## Ru₃GaAl₂ in Cmmm, neutral gallium-on-aluminum antisite defect (GaAl), cell size N_atoms = 24
r²SCAN+SOC results
density of states within about 0.4 eV of the Fermi level: 0.733 states/eV per atom

## Ca₃Mg₄Y₂ in P3̄m1, (101̄1) surface plane, film 12.9 angstroms in thickness
r²SCAN+SOC results
density of states within about 0.2 eV of the Fermi level: 1.003 states/eV per atom

## La5FeAg2, (010) film, about 12 Å thick (on the ordered crystal's own axes), with Y for the outermost La
LDA results
theoretical band gap: 0.0 eV

## CdS in R3m, (11-20) surface, 6.2 Å film
r²SCAN results
ionization energy: 6.2 eV
expt.: CdS (P63mc): ionisation energy = 7.26 eV (photoemission)

## Ga₃Al₄As₇ in I4̄m2, indium dopant on a gallium site (InGa) (site 1 of 2), 1/6 substitution
r²SCAN results
substitution energy: 0.3 eV

## TiVSi₄ in C2/m, (001) surface plane, film 21.2 angstroms in thickness
HSE06 results
theoretical band gap: 0.0 eV

## PtNiAl₃ in P2₁/m
r²SCAN results
volume: 15 Å³/atom

## TiNb2Ru3 in P4/mmm, (110) surface, 8.6 Å film
PET-OMat-S (machine-learned potential) results
surface energy: 2.2 J/m2